Calculated properties

Compound  Symmetry  System  experiment  Functional  Remark  Result
HfZrTi2O8  C2/m  -0.5% biaxial strain in the (100) plane  -  SevenNet-0+D3(BJ) (machine-learned potential)  -  volume 11.6 A^3/atom
trigonal Se  P3$_{1}$21, no. 152  +1% biaxial strain parallel to (0001)  unstrained Se (P3221): smallest direct gap = 1.95 eV (at an unstated temperature)  rVV10  -  theoretical E$_{g}$ (direct) 0.733 eV
ScNbO4  P-4m2  -  ScNbO4 (monoclinic wolframite-type, P2/c): band gap = 4.8 eV (powder, UV-vis diffuse reflectance)  PBEsol  -  theoretical electronic band gap 1.85 eV
Ti$_{2}$ZrHfSi$_{4}$  Pm, no. 6  +1% biaxial strain parallel to (010)  -  PBEsol  -  volume 16.0 A^3/atom
zinc-blende Si$_{0.5}$Ge$_{0.5}$  -  -  -  GFN1-xTB (tight binding)  -  polycrystalline shear modulus in the Voigt-Reuss-Hill approximation 39.11 GPa; Hill Young's modulus E$_{H}$ 100.2 GPa; energy difference ΔE with respect to the Cm phase 18.01 meV atom⁻¹
RhNb  Pmma, no. 51  under +4.5% shear between [010] and [100]  -  PBEsol  -  DOS near E$_{F}$ (about ±0.2 eV) 1.017 states/eV per atom; mean Fermi velocity ⟨v$_{F}$⟩ 3.961 10⁵ m/s; strain energy E$_{s}$ 6.320 meV atom⁻¹; shearing stress 3.055 GPa
CdLiC$_{12}$  P6/mmm, no. 191  -  -  LDA  doubtful: it includes the strain energy of another functional's geometry  ΔH$_{f}$ 0.09 eV/atom
Pd3Ag3Ge2  R-3m  at 4 GPa  -  PBE  -  DOS near E$_{F}$ (about ±0.2 eV) 0.440 states/eV per atom
AgYCs$_{2}$Cl$_{6}$  Fm$\bar{3}$m, no. 225  -1% biaxial strain parallel to (001)  -  PBEsol  -  volume 29.2 A^3/atom
B$_{5}$P$_{3}$As$_{2}$  R3m, no. 160  uniaxial strain ∥ [0001]: -3%  -  PBEsol  -  strain energy E$_{s}$ 13.80 meV atom⁻¹; uniaxial tensile stress (negative in compression) -12.00 GPa
ordered W$_{0.75}$Mo$_{0.25}$Si$_{2}$  P2/m, no. 10  -  -  PBEsol  -  volume 13.3 A^3/atom
beta-AlLi  -  -  -  PBE  without LO-TO splitting  highest optical phonon frequency at Γ 380 cm^-1
Ta$_{3}$WSe$_{2}$Te$_{6}$  P3m1, no. 156  -  -  rVV10  -  mass density 8.607 g/cm^3; ⟨d$_{NN}$⟩ 2.756 angstrom; unit-cell edge length a 3.634 angstrom; c-axis lattice parameter 27.84 angstrom; mean bond length between the Ta site and its 6 nearest neighbours 2.793 angstrom
ordered W$_{0.5}$Mo$_{0.5}$S$_{3}$  P2$_{1}$, no. 4  -  -  HSE06@PBE  -  theoretical E$_{g}$ (direct) 1.521 eV
ferroelectric LiNbO3  R3c  +2% uniaxial strain along [11-20]  LiNbO3 (R3c): optical gap = 3.95 eV (taking the gap as indirect, at an unstated temperature, by optical absorption, on a near-stoichiometric single crystal)  HSE06@PBE  -  theoretical electronic band gap 5.36 eV
HgSn$_{2}$Se$_{3}$  P$\bar{3}$m1, no. 164  -  -  PET-OMat-S (machine-learned potential)  -  lowest optical phonon frequency at Γ (imaginary shown as negative) -38.01 cm^-1